{"formula": "MgZnO2", "sg": "P3m1", "case": "(11-20) surface, 4.9 Å film", "xc": "LDA", "E_vac − E_CBM [eV]": 3.95}
{"formula": "zinc-blende tin monocarbide", "case": "(110) slab, H-terminated 8.9 Å slab", "xc": "PBE", "E_vac − E_CBM [eV]": 2.61}
{"formula": "zinc-blende aluminum monophosphide", "case": "(110) slab, 3.9 Å slab", "xc": "r2SCAN", "E_vac − E_CBM [eV]": 3.63}
{"formula": "indium(II) selenide", "case": "2D sheet", "xc": "PBEsol", "E_vac − E_CBM [eV]": 4.33}
{"formula": "rosiaite-type calcium metaantimonate", "case": "(11-20) slab, 10.5 Å slab", "xc": "PBEsol", "E_vac − E_CBM [eV]": 5.36}
{"formula": "Zn2STe", "sg": "P3m1", "case": "(11-20) surface, 6.1 Å film", "xc": "vdW-DF2", "E_vac − E_CBM [eV]": 3.89}
{"formula": "In₂GaAs₃", "sg": "Cc, #9", "case": "(010) slab, 19.0 Å slab", "xc": "PBEsol", "E_vac − E_CBM [eV]": 4.41}
{"formula": "cadmium diarsenate", "case": "(110) slab, thickness ≈ 11 Å", "xc": "r2SCAN", "E_vac − E_CBM [eV]": 5.05}
{"formula": "AlGa5As6", "sg": "Cm", "case": "(010) surface, 18.3 Å film", "xc": "PBE", "E_vac − E_CBM [eV]": 4.15}
{"formula": "YSc4N5", "sg": "C2/m", "case": "(100) surface, 18.8 Å film", "xc": "rev-vdW-DF2", "E_vac − E_CBM [eV]": 3.83}
{"formula": "ordered In₀.₅Al₀.₅N", "sg": "P3m1, #156", "case": "(11-20) slab, 9.9 Å slab", "xc": "PBE", "E_vac − E_CBM [eV]": 4.03}
{"formula": "SbPO4", "sg": "P21/m", "case": "(010) surface, 7.3 Å film", "xc": "r2SCAN", "E_vac − E_CBM [eV]": 2.76}
{"formula": "PtS2", "sg": "P-3m1", "case": "sheet, 3 layers", "xc": "LDA", "E_vac − E_CBM [eV]": 5.14}
{"formula": "rutile (titanium(IV) oxide)", "case": "(110) slab, 9.7 Å slab", "xc": "HSE03", "E_vac − E_CBM [eV]": 5.72, "experiment": "TiO2 (rutile, P42/mnm): electron affinity 4 eV (single crystal, vacuum-reduced n-type, derived using Au work function 4.9 eV, Au Schottky barrier height)"}
{"formula": "InAlNSb", "sg": "P3m1, #156", "case": "(11-20) slab, 3.9 Å slab", "xc": "PBE", "E_vac − E_CBM [eV]": 3.51}
{"formula": "rock-salt stannous selenide", "case": "(001) slab, 6.0 Å slab", "xc": "BLYP", "E_vac − E_CBM [eV]": 2.99, "experiment": "SnSe (orthorhombic (GeS-type, Pnma)): electron affinity 4.03 eV ((100) face, photoemission plus optical absorption)"}